Computed values

Task: estimate the HSE06 result for Ag2PbSnCl6 (R3).
Answer: computed largest eigenvalue gap in the neighborhood of the Fermi level 4.056 eV and computed gap between the highest occupied and lowest unoccupied levels 4.056 eV

Q: What does LDA give for GaAl6P6As (No. 160)?
A: The computed largest eigenvalue gap in the neighborhood of the Fermi level is 1.260 eV and the computed gap between the highest occupied and lowest unoccupied levels is 1.260 eV.

Task: estimate the DD-RSH-CAM result for a neutral chromium-on-calcium antisite defect in Ca2CrTaO6 (No. 12) (40 atoms/cell) (remark: not the ground state).
Answer: computed largest eigenvalue gap in the neighborhood of the Fermi level 4.708 eV, computed gap between the highest occupied and lowest unoccupied levels 4.708 eV, total spin moment ms of the cell 16 μB and max. atomic spin moment ms 3.407 μB

Task: estimate the SCAN+rVV10 result for an yttrium-for-silver substitution in AgAlTe2 (No. 122) (sublattice concentration 1/10) (remark: doubtful: the moment doesn't fit the electron count, so bands are partly filled on this k-mesh).
Answer: computed largest eigenvalue gap in the neighborhood of the Fermi level 1.388 eV and computed gap between the highest occupied and lowest unoccupied levels 0.000 eV
Measurements on undoped AgAlTe2 (I-42d) find a band gap of 2.35 eV.

Q: What does LDA give for layered antiperovskite Li7O2Br3 (I4/mmm)?
A: The computed largest eigenvalue gap in the neighborhood of the Fermi level is 4.340 eV and the computed gap between the highest occupied and lowest unoccupied levels is 4.340 eV.

Task: estimate the r²SCAN+D3(BJ) result for a zirconium-for-scandium substitution in LiSc2RuO6 (No. 14) (sublattice concentration 1/8) (remark: not the ground state).
Answer: computed largest eigenvalue gap in the neighborhood of the Fermi level 0.546 eV and computed gap between the highest occupied and lowest unoccupied levels 0.000 eV

Q: What does PBEsol give for a molybdenum-for-tantalum substitution in LiTaCoGa (No. 216) (sublattice concentration 1/8) (remark: doubtful: the moment doesn't fit the electron count, so bands are partly filled on this k-mesh)?
A: The computed largest eigenvalue gap in the neighborhood of the Fermi level is 0.881 eV and the computed gap between the highest occupied and lowest unoccupied levels is 0.000 eV.

Task: estimate the HSE06 result for a neutral arsenic-on-phosphorus antisite defect in ordered AlP0.5As0.5 (No. 115) (32 atoms/cell).
Answer: computed largest eigenvalue gap in the neighborhood of the Fermi level 1.932 eV and computed gap between the highest occupied and lowest unoccupied levels 1.932 eV

Q: What does PBEsol give for a neutral oxygen monovacancy (site 1 of 2) in LuSi2NbO8 (No. 82) (60 atoms/cell)?
A: The computed largest eigenvalue gap in the neighborhood of the Fermi level is 1.481 eV and the computed gap between the highest occupied and lowest unoccupied levels is 1.118 eV.

Q: What does HSE12 give for stannite Cu2ZnSiTe4 (No. 121)?
A: The computed largest eigenvalue gap in the neighborhood of the Fermi level is 1.304 eV and the computed gap between the highest occupied and lowest unoccupied levels is 1.304 eV.
As measured, Cu2ZnSiTe4 (I-42m) has a band gap of 1.47 eV (tetragonal).

Q: What does HSE12 give for Cd2Zn2SeTe3 (No. 115)?
A: The computed largest eigenvalue gap in the neighborhood of the Fermi level is 1.920 eV and the computed gap between the highest occupied and lowest unoccupied levels is 1.920 eV.

Q: What does HSE06 give for Pb2CdSe2Te (No. 164)?
A: The computed largest eigenvalue gap in the neighborhood of the Fermi level is 0.949 eV and the computed gap between the highest occupied and lowest unoccupied levels is 0.949 eV.

Q: What does BLYP give for a palladium-for-ruthenium substitution (site 1 of 3) in Ta2Ru3Si2 (No. 160) (sublattice concentration 1/12)?
A: The computed largest eigenvalue gap in the neighborhood of the Fermi level is 0.248 eV and the computed gap between the highest occupied and lowest unoccupied levels is 0.000 eV.

Q: What does PBEsol+U+SOC give for wolframite-type InVO4 (P2/c)?
A: The computed largest eigenvalue gap in the neighborhood of the Fermi level is 1.989 eV and the computed gap between the highest occupied and lowest unoccupied levels is 1.989 eV.

Task: estimate the GW (G0W0 from PBEsol) result for a neutral indium-on-scandium antisite defect (site 1 of 2) in Y3Sc2In2N7 (No. 160) (42 atoms/cell).
Answer: computed largest eigenvalue gap in the neighborhood of the Fermi level 1.923 eV and computed gap between the highest occupied and lowest unoccupied levels 1.923 eV

Q: What does DD-r²SCANH give for Cd5ZnS5Te (Cm)?
A: The computed largest eigenvalue gap in the neighborhood of the Fermi level is 1.937 eV and the computed gap between the highest occupied and lowest unoccupied levels is 1.937 eV.